Computed values

Mg2PCl (P-6m2), (11-20) surface, 6.7 Å film by DFT-LDA → ionization energy 5.08 eV
Ca$_2$ZnP$_2$ (I4/mmm), silver dopant on a calcium site, substituted fraction x = 1/10 by GGA-PBEsol → calculated energy separation between the highest filled and lowest empty states 0.000 eV
diamond cubic Si (Fd-3m), (111) surface, 19.0 Å film, hydrogen-capped by GGA-PBEsol → calculated bandgap energy 0.89 eV [observed: bulk Si (Fd-3m): band gap 1.1 eV (bulk)]
ordered In$_{1.5}$Al$_{0.5}$O$_3$ (R3) by AM05 → volume 11.8 Å^3/atom
IrPtSi2 (Pmc21) by optB88-vdW (remark: doubtful: it includes the strain energy of another functional's geometry) → formation energy -0.61 eV/atom
CoPd(11-20) (P-6m2), thickness t = 9.3 Å by GGA-PBE (remark: doubtful: it includes the strain energy of another functional's geometry) → E$_{surf}$ 1.93 J/m^2
MgCr2O4 (Fd-3m), neutral Mg vacancy, 28-atom cell, from the pure elements by r²SCAN (remark: not the ground state) → E$_{form}$ 6.57 eV
CuCrS2 (R3m) by DFT-LDA → maximum site-projected spin moment 3.174 μ_B [observed: ordered moment 2.37 μB (for Cr, by neutron diffraction)]
LiBiCl$_4$ (C2/m) by PBE+D3(BJ) → softest optical mode frequency at q = 0 (negative if unstable) 64.65 1/cm
rock-salt NaH(110), thickness t = 10.2 Å by DFT-LDA → ionization energy 4.10 eV
NaScSTe (R3m) by BLYP → average electron effective mass 0.80 mₑ
Ti$_2$NbN$_3$(001) (Immm), thickness t = 13.6 Å by GGA-PBEsol → work function 3.50 eV
H2Al2SO3, neutral S vacancy in a sheet, 32-atom cell, from the pure elements by MACE-MPA-0 (machine-learned potential) → E$_{form}$ 0.72 eV
TaB2 (Cmmm) by rSCAN → volume 9.1 Å^3/atom [observed: TaB2 (P6/mmm): volume 8.93 Å³/atom (diffraction)]
Cu$_2$AgTaSe$_4$ (P-42m) by GGA-PBE (remark: doubtful: it includes the strain energy of another functional's geometry) → energy of mixing ΔE$_{mix}$ (reference states: Cu$_3$TaSe$_4$ and Ag$_3$TaSe$_4$, both in space group P-43m) -6.898 meV/atom
WS$_2$ (P6$_3$/mmc) by DFT-LDA → volume 17.1 Å^3/atom [observed: volume 17.68 Å³/atom (diffraction)]